Compound  Symmetry  Case  Functional  Volume [Å3/atom]  experiment
cubic indium(III) nitride  -  (001) plane strained biaxially by -0.8%  PET-MAD-S 1.6 (machine-learned potential)  15.5  unstrained InN (P63mc): volume 15.39 Å³/atom (diffraction)
Ga2InN4Sc  P-42m  -  DFT (LDA)  12.8  -